Compound	Symmetry	System	Functional	Theoretical band gap E$_g$ [eV]	experiment
rocksalt SiC	No. 225	(001)-plane biaxial strain: +1%	r²SCAN	0.00	unstrained SiC (3C): band gap = 2.3 eV (indirect; same value listed for 0 K and room temperature)
AlTaO$_4$	No. 15	-	GGA-PBE	3.27	-
MoSSe	No. 186	(0001)-plane biaxial strain: +1.6%	LDA (VWN)	0.59	MoSSe (P3m1): band gap = 1.96 eV (film, 1 layer, 13 K, scanning tunnelling spectroscopy)
SiSe$_2$	No. 180	-	GLLB-SC	2.04	SiSe2 (phase not stated): band gap = 2.4 eV
hexagonal MoP	-	(10$\bar{1}$0)-plane biaxial strain: +1%	GGA-PBE	0.00	unstrained MoP (P-6m2): band gap = 0 eV (a metal, no gap)
high cristobalite (SiO$_2$)	-	-	GW (G0W0 from PBE)	8.39	SiO2 (quartz, P3121): band gap = 9.0 eV (approximate)
InGaP$_2$	No. 156	(0001)-plane biaxial strain: +1.6%	GW (G0W0 from LDA)	0.86	unstrained InGaP2 (phase not stated): band gap = 1.8 eV
Mo$_2$SSe$_3$	No. 156	-	HSE	1.00	-
PbBeS$_2$	No. 187	-	HSEsol	1.63	-
In3GaO6	R-3	R-3 order with 12% unlike pairs	DFT-LDA	1.29	-
InGaO$_3$	No. 161	(0001)-plane biaxial strain: -3%	GLLB-SC	3.93	unstrained InGaO3 (β-Ga2O3 type, C2/m): band gap = 3.3 eV (approximate)
SnSi$_7$C$_8$	No. 156	[11$\bar{2}$0] axis strained uniaxially by -1.5%	HSE06@PBE	1.26	-
TiO$_2$	No. 62	(001)-plane biaxial strain: -4.5%	DFT-LDA	2.99	unstrained TiO2 (phase not stated): band gap = 3.1 eV (298 K)
cubic PbHfO3	Pm-3m	-	rVV10	2.30	PbHfO3 (perovskite, Pbam): band gap = 3.4 eV (optical measurement)
Sc$_2$YAlN$_4$	No. 8	-	HSE	1.47	-
B$_4$N$_3$P	No. 187	-	HSE	0.38	-
HgSnN$_2$	No. 160	[11$\bar{2}$0] axis strained uniaxially by -1.2%	revPBE	0.00	-
wurtzite AlSb	No. 186	-	GGA-PBE	0.94	AlSb (phase not stated): band gap = 1.6 eV (indirect, conduction minimum near X)
smithsonite (ZnCO3)	R-3c	+0.8% biaxial strain in the (0001) plane	GGA-PBEsol	3.67	-
LiMg$_2$	No. 164	[11$\bar{2}$0] axis strained uniaxially by +1.5%	PBE+D3(BJ)	0.00	-
Hf$_2$ZrTaSi$_4$	No. 47	at p = 12 GPa	GGA-PBEsol	0.00	-
BaCd$_2$P$_2$	No. 164	-	HSE	1.21	band gap = 1.46 eV (powder, photoluminescence)
Pb$_2$ZrTiO$_6$	No. 25	(001)-plane biaxial strain: +1%	HSE03	3.37	-
HfS$_2$	-	nanosheet, uniaxial Δa/a$_0$ = -2%, with a the shortest lattice vector	HSEsol	1.86	-
ReZn	No. 221	-	GGA-PBEsol	0.00	-
trigonal Te	-	(10$\bar{1}$0)-plane biaxial strain: -1.5%	PBE+D3(BJ)	0.00	unstrained Te (P3121): band gap = 0.33 eV
SiSn	No. 51	biaxially strained by -3.6% in the (100) plane, cell otherwise fixed	PBE+SOC	0.00	-
Ca3GeS	Imma	-	GGA-PBEsol	0.59	-
WCuAl$_{10}$	No. 148	-	r²SCAN	0.00	-
wurtzite CuCl	No. 186	-	RPBE	0.62	CuCl (F-43m): band gap = 3.3 eV (at the zone centre)
HgZnSSe	No. 156	(11$\bar{2}$0)-plane biaxial strain: +0.5%	GGA-PBEsol	0.00	-
GaAs	-	-	GW (G0W0 from PBE)	1.32	band gap = 1.43 eV (bulk)